Calculated properties

BaYb2NiO5 [Immm], +1.5% uniaxial strain along [001] | HLE17 (remark: 4f moments left out) | net moment 0.22 μB per atom
Fe3C [P6322], -2.25% biaxial strain in the (0001) plane | DFT (PBEsol) | lattice constant a 4.478 Å | lattice constant c 4.347 Å | density 7.898 g/cm³ | mean distance to the nearest neighbour 1.875 Å | shortest distance from Fe to its first shell of neighbours 1.875 Å | longest distance from Fe to its first shell of neighbours 1.875 Å [measured: unstrained Fe3C (Pnma): density 7.69 g/cm³ (X-ray); unstrained Fe3C (ε, P6322): a = 4.77, c = 4.35 Å]
tetragonal InZrN₂ [P4/mmm] | PET-OMat-S (machine-learned potential) | volume 12.9 Å³ per atom
rhombohedral ZnAlSbS [R3m] | DFT (PBEsol) | volume 24.2 Å³ per atom
hexagonal MnTe [P6₃/mmc], biaxially strained by -2% in the (0001) plane | DFT-LDA | net moment 0.00 μB per atom
orthorhombic SnO [Pmn2₁], strained +6.75% in shear between [100] and [001] | r²SCAN+rVV10 | hole mass (harmonic mean over directions) 0.720 m_e
trigonal Ir₂CoPtSi₂ [P3m1] | r2SCAN meta-GGA | volume 13.3 Å³ per atom
monoclinic Na₃Mn₂SbO₆ [C2/m] | HSE06 hybrid DFT | volume 11.8 Å³ per atom [measured: volume 11.72 Å³/atom (298 K, diffraction)]
trigonal VSn₃S₄Te₄ [P3m1] | DFT (PBEsol) | density of states within about 0.4 eV of the Fermi level 0.457 states/eV per atom | spin polarisation near the Fermi level 28.92 % | largest spin moment on one atom 1.273 μB
tetragonal Y₃CuO [P4/mbm] | PET-OMat-S (machine-learned potential) | volume 20.6 Å³ per atom
tetragonal W₂VO₆ [P4₂/mnm] | DFT (PBEsol) (remark: doubtful; without LO-TO splitting) | top optical phonon 762 cm⁻¹
orthorhombic Zr₂TiCo₂Si₃ [Cmc2₁], biaxially strained by +1% in the (001) plane | HSE06 hybrid DFT | density of states within about 0.4 eV of the Fermi level 0.509 states/eV per atom | energy relative to the unstrained cell 3.503 meV/atom | mean in-plane stress, positive in tension 3.714 GPa
rhombohedral BaVCl₆ [R3̄] | DFT (PBEsol) | volume 23.4 Å³ per atom
trigonal CoNi₄Ru₂Si₄ [P3m1] | AM05 | density of states within about 0.4 eV of the Fermi level 0.747 states/eV per atom
TmBi2O4Cl [P4/mmm] | SevenNet-l3i5 (machine-learned potential) | volume 16.9 Å³ per atom [measured: volume 16.29 Å³/atom (diffraction)]
C5FeO5 [C2/c], at 1 GPa | rVV10 | calculated band gap 3.30 eV
GaNi2Al [Fm-3m] | DFT (PBEsol) | elastic constant C44 115.3 GPa | Poisson's ratio (Hill average) 0.342
Ir3Co4Pt [P4mm] | MACE-MPA-0 (machine-learned potential) | volume 13.0 Å³ per atom
triclinic Sc₄AsTeSe₃ [P1], P1 ordering | HSE06 hybrid DFT | calculated band gap 0.00 eV
U2Fe3Al [P63/mmc] | DFT (PBEsol) (remark: doubtful) | volume 14.2 Å³ per atom
monoclinic FrAgCu₂S₂ [C2/m], C2/m ordering, 67% unlike pairs | LC-ωPBE | calculated band gap 7.23 eV
monoclinic V₂TaC₂ [C2/c], same cell size and shape as Zr₂TaC₂ | PET-OMat-S (machine-learned potential) | bulk modulus 30 GPa
hexagonal CeCuPb [P6₃/mmc] | HSE06 hybrid DFT | density of states within about 0.2 eV of the Fermi level 0.166 states/eV per atom | spin polarisation near the Fermi level 39.07 % | largest spin moment on one atom 1.026 μB
rhombohedral Sc₂Al₂GaN₅ [R3̄m] | r2SCAN meta-GGA | elastic constant C13 91.28 GPa | elastic constant C33 535.2 GPa | elastic constant C44 128.4 GPa | Poisson's ratio (Hill average) 0.241 | longitudinal speed of sound in a polycrystal 9.511 km/s | transverse speed of sound in a polycrystal 5.555 km/s